Within GGA-PBEsol, monoclinic HfO₂ (-1% [001] uniaxial strain) is found to have an a of 5.076 Å, a b lattice parameter of 5.175 Å, a c of 5.193 Å, a density ρ of 10.39 g cm⁻³, an average nearest-neighbour interatomic distance of 2.068 Å and a minimum distance from Hf to its nearest neighbors of 2.038 Å. In the lab, HfO2 (P21/c) shows a = 5.117, b = 5.175, c = 5.291 Å (on the paper's own axes). In the lab, unstrained HfO2 (monoclinic, P21/c) shows a density of 10050 kg/m³.
Within GGA-PBE, cubic RuSe₂ is found to have an a of 5.999 Å, a density ρ of 7.971 g cm⁻³ and an average nearest-neighbour interatomic distance of 2.495 Å. When it is measured, a = 5.93 Å (C2 (pyrite type), diffraction) and the density is 8.25 g/cm³ (pyrite).
Sn₂Si₄C₃Ge₃ (P3m1) (-0.8% [11̄00] uniaxial strain) was studied in rev-vdW-DF2, where its a equals 3.366 Å, its c equals 21.20 Å, its density ρ equals 4.795 g cm⁻³, its average nearest-neighbour interatomic distance equals 2.130 Å, its minimum distance from Sn to its nearest neighbors equals 2.094 Å and its maximum first-shell Sn–neighbour separation r_max equals 2.277 Å.
Within PBE+D3(BJ), ScSbSe₂Te (R3m) (+1.5% [11̄00] uniaxial strain) is found to have an a of 4.024 Å, a c of 28.50 Å, a density ρ of 5.690 g cm⁻³, an average nearest-neighbour interatomic distance of 2.790 Å, a minimum distance from Te to its nearest neighbors of 2.839 Å and a maximum first-shell Te–neighbour separation r_max of 2.847 Å.
AlB₅N₆ (P6̄2m) was studied in PBE+D3(BJ), where its a equals 4.527 Å, its c equals 6.423 Å, its density ρ equals 2.404 g cm⁻³, its average nearest-neighbour interatomic distance equals 1.487 Å, its minimum distance from B to its nearest neighbors equals 1.412 Å and its maximum first-shell B–neighbour separation r_max equals 1.510 Å.
antifluorite Mg2Sn (Fm-3m) was studied in GGA-PBEsol, where its a equals 6.736 Å, its density ρ equals 3.636 g cm⁻³ and its average nearest-neighbour interatomic distance equals 2.917 Å. As measured, it has a = 6.765 Å (300 K) and a density of 3.5 g/cm³ (cubic).
Within GGA-PBEsol, CoNiCuAl (I-4m2) is found to have an a of 3.600 Å, a c of 6.918 Å, a density ρ of 7.710 g cm⁻³ and an average nearest-neighbour interatomic distance of 2.496 Å.
Sn₂GeSiO₈ (P2/m) (under biaxial strain of +2.25% in the (001) plane) was studied in GGA-PBE, where its a equals 4.696 Å, its b lattice parameter equals 3.099 Å, its c equals 8.977 Å, its density ρ equals 5.928 g cm⁻³, its average nearest-neighbour interatomic distance equals 1.912 Å and its minimum distance from Si to its nearest neighbors equals 1.765 Å.